| compound | symmetry | lab value | functional | average volume per atom [A^3/atom] |
|---|---|---|---|---|
| hP12-WB2 | P63/mmc, #194 | volume = 8.91 Å³/atom (diffraction) | r²SCAN | 9.1 |
| rhombohedral S | R-3, #148 | volume = 24.10 Å³/atom (diffraction) | vdW-DF3-opt2 | 22.2 |
| chalcopyrite ZnGeAs2 | - | volume = 22.40 Å³/atom (diffraction) | GGA-PBE | 23.5 |
| FeV2O4 | Fd-3m, #227 | volume = 10.79 Å³/atom (diffraction) | vdW-DF2 | 11.2 |
| MoI2 | Cmce, #64 | volume = 34.64 Å³/atom (diffraction) | r²SCAN+rVV10 | 35.1 |
| orthorhombic SrHfO3 | Pnma, #62 | - | revPBE+D3 | 13.8 |
| ThCr2Si2-type BaPd2As2 | - | - | vdW-DF2 | 24.2 |
| IrSn2 | Fm-3m, #225 | volume = 21.22 Å³/atom (diffraction) | GGA-PBEsol | 21.3 |
| chalcopyrite CuAlS2 | I-42d | volume = 18.38 Å³/atom (diffraction) | B3LYP | 19.4 |
| sphalerite-type CuF | - | - | GGA-PBE | 14.5 |
| ZrI3 | Pmmn, #59 | ZrI3 (P63/mcm): volume = 37.78 Å³/atom (diffraction) | r²SCAN | 41.8 |
| Rb3Ta2AsS11 | Cc, #9 | volume = 25.67 Å³/atom (100 K, diffraction) | r²SCAN+rVV10 | 25.8 |
| A15 Nb3Sn | Pm-3n, #223 | volume = 18.64 Å³/atom (diffraction) | r²SCAN | 18.7 |
| NbFeSb | F-43m, #216 | - | BEEF-vdW | 17.8 |
| C15 LaPt2 | Fd-3m | volume = 19.58 Å³/atom (diffraction) | LAK | 20.9 |
| YbB6 | Pm-3m, #221 | - | B3LYP | 10.2 |
| CsSmGeSe4 | P212121 | volume = 31.04 Å³/atom (298 K, diffraction) | revTPSS | 32.1 |
| PtPb | P63/mmc | volume = 21.49 Å³/atom (diffraction) | vdW-DF2 | 26.5 |
| B2 CoAl | - | - | rVV10 | 11.7 |
| LiNO3 | R-3c | - | BEEF-vdW | 10.3 |
| EuCdGeS4 | Ama2, #40 | - | AM05 | 23.2 |
| LaCuOSe | P4/nmm, #129 | volume = 18.19 Å³/atom (diffraction) | BLYP | 19.6 |
| A15 Nb3Ge | - | volume = 17.25 Å³/atom (diffraction) | r²SCAN | 17.0 |
| O'3-NaNiO2 | C2/m, #12 | volume = 9.98 Å³/atom (diffraction) | AM05 | 9.9 |
| KCu4AsS4 | P21 | volume = 19.65 Å³/atom (293 K, diffraction) | r²SCAN+D3 | 18.8 |
| bytízite (Cu3SbSe3) | - | volume = 20.70 Å³/atom (diffraction) | HSE06+D3 | 19.6 |
| YbAgGe | P-62m, #189 | volume = 19.81 Å³/atom (diffraction) | revPBE | 21.8 |
| RhAs3 | Im-3 | volume = 18.86 Å³/atom (diffraction) | GGA-PBEsol | 18.9 |
| KIn(TeO3)2 | Pnma | volume = 16.01 Å³/atom (298 K, diffraction) | GGA-PBEsol | 15.9 |
| GdAl2 | Fd-3m, #227 | - | r²SCAN | 20.4 |
| Nd10OSe14 | I41/acd, #142 | volume = 25.10 Å³/atom (293 K, diffraction) | r²SCAN0 | 25.6 |
| Cr5Ge3 | I4/mcm, #140 | - | MS2 | 13.1 |